Computed values

formula	symmetry	system	theory	remark	result	experiment
Be2Li2PSb	P4mm, No. 99	-	AK13	doubtful	CBM effective mass 0.41 mₑ	-
Sr-Zn compound SrZn2	I4_1/amd, No. 141	-	DFT-HSE06	-	near-Fermi-level density of states (DOS, window half-width ≈ 0.2 eV) 0.637 states/eV per atom	-
Ba2AuAl7	P-4m2	-	SCAN	-	E_f -0.41 eV per atom	-
Ti-Ni-Cu-Al compound TiNiCuAl	F-43m, No. 216	biaxial ε∥ = -0.5%, (001) plane	SCAN+rVV10	-	near-Fermi-level density of states (DOS, window half-width ≈ 0.2 eV) 0.476 states/eV per atom; ⟨vF⟩ 3.449 10⁵ m/s; strain energy Es 0.406 meV/atom; average in-plane stress (tensile positive) -0.904 GPa	-
chalcopyrite AgGaS2	I-42d	+2.4% uniaxial strain along [110]	DFT-HSE06	-	atomic volume 21.9 Å^3/atom	unstrained AgGaS2 (I-42d): volume 21.30 Å³/atom (diffraction)
FeAgO4	I-4	on the lattice of RuAgO4	optB86b-vdW	-	net spin moment 0.17 μB/atom	-
scandium(III) sulfide (Sc2S3)	R-3c, No. 167	biaxial ε∥ = +0.8%, (11-20) plane	DFT-PBEsol	-	computed minimum direct band gap 1.603 eV	unstrained Sc2S3 (Fddd): band gap 2.8 eV
InTlAl3Sb5	Imm2	-	r2SCAN+SOC	-	E_f -0.18 eV per atom	-
YScCO	P63mc	on the lattice of YAlCO	DFT-r2SCAN	-	softest optical mode frequency at q = 0 (negative if unstable) 78.58 1/cm; ⟨ε∞⟩ 7.732; directionally averaged long-wavelength refractive index 2.781	-
MgHg3Te4	P3m1	-	PET-OMat-S (machine-learned potential)	-	softest optical mode frequency at q = 0 (negative if unstable) 18.42 1/cm	-
ZnSnF6	R-3	-	DFT-r2SCAN	doubtful: two programs disagree under PBEsol	lattice constant a 5.139 angstrom; lattice constant c 13.94 angstrom	a = 5.216, c = 13.801 Å (powder)
strontium titanium zirconium oxide Sr3Ti2ZrO9	P-3m1, No. 164	-	DFT-HSE06	-	computed VBM–CBM gap 3.72 eV	-
MoW3S2Se6	P3m1, No. 156	(0001) in-plane biaxial strain of +1.5%, no out-of-plane cell relaxation	HISS	-	computed minimum direct band gap 0.847 eV	-
Ga3AlPBi3	Pmm2, No. 25	-	DFT (LDA)	-	near-Fermi-level density of states (DOS, window half-width ≈ 0.2 eV) 0.079 states/eV per atom	-
La-Pt-Cu compound LaPtCu2	R3m, No. 160	-	DFT-r2SCAN	without LO-TO splitting	ω_max(Γ) 221 1/cm	-
potassium sodium zinc hydride KNa2ZnH5	Immm, No. 71	biaxial ε∥ = -1%, (001) plane	DFT-PBEsol	-	softest optical mode frequency at q = 0 (negative if unstable) 86.99 1/cm; ⟨ε∞⟩ 4.497; directionally averaged long-wavelength refractive index 2.121	-
ordered PdGe0.4Si0.6	P4/mmm, No. 123	-	PET-OMAD-S (machine-learned potential)	-	atomic volume 14.6 Å^3/atom	-
niobium tungsten boride Nb2WB6	R-3m, No. 166	with the lattice vectors of Mo2WB6	DFT-r2SCAN	without LO-TO splitting	ω_max(Γ) 873 1/cm	-
Zn-Ti-Ga compound ZnTiGa2	P4/mmm, No. 123	-	DFT (LDA)	-	softest optical mode frequency at q = 0 (negative if unstable) 155.7 1/cm	-
Cd4Se3Te	Pm	-	DFT-HSE06	-	computed VBM–CBM gap 1.22 eV	-
CaO2	C2/c	-	DFT-PBEsol	-	computed VBM–CBM gap 2.96 eV	-
silver zinc lead sulfide Ag2ZnPbS4	I-4, No. 82	biaxial ε∥ = -0.5%, (001) plane	PET-OMat-S (machine-learned potential)	-	softest optical mode frequency at q = 0 (negative if unstable) 32.43 1/cm	-
SrBaS2O6	R-3, No. 148	-	DFT-PBEsol	-	elastic constant C44 18.77 GPa; VRH Poisson's ratio 0.367; isotropic aggregate VP 4.192 km/s; S-wave velocity of the polycrystalline material 1.921 km/s; θD from elastic constants 251.9 K	-
La-Hf-Ga compound LaHfGa2	Cmmm, No. 65	-	PET-MAD-S 1.6 (machine-learned potential)	-	atomic volume 22.0 Å^3/atom	-
Ag-Al compound Ag5Al	P4/mmm, No. 123	+0.75% uniaxial strain parallel to [100]	EAM (force field)	-	atomic volume 17.0 Å^3/atom	-
Si5C	I-4m2, No. 119	biaxial ε∥ = +1.5%, (001) plane	DFT (LDA)	-	computed VBM–CBM gap 0.00 eV	-
AlScCdSe3Te	P1, No. 1	-	DFT-r2SCAN	-	CBM effective mass 0.57 mₑ	-
ordered Mg0.5Zn0.5O	C2/m, No. 12	2.5 GPa	HSEsol	-	computed VBM–CBM gap 4.03 eV	Mg0.5Zn0.5O (alloy): band gap 4.5 eV (film)
monocalcium aluminate (CaAl2O4)	P2_1/m, No. 11	-	LMBJ	-	computed VBM–CBM gap 7.24 eV	-
ruthenium iridium nickel silicide RuIrNi2Si8	P4/mmm, No. 123	-	DFT (LDA)	-	near-Fermi-level density of states (DOS, window half-width ≈ 0.4 eV) 0.277 states/eV per atom	-
InGa2BAs3P	Cm	-	DFT (LDA)	-	atomic volume 20.4 Å^3/atom	-
cesium potassium gold chloride CsK3AuCl3	Pm-3m, No. 221	biaxial ε∥ = -1.5%, (111) plane	SCAN+rVV10	-	computed VBM–CBM gap 4.31 eV	-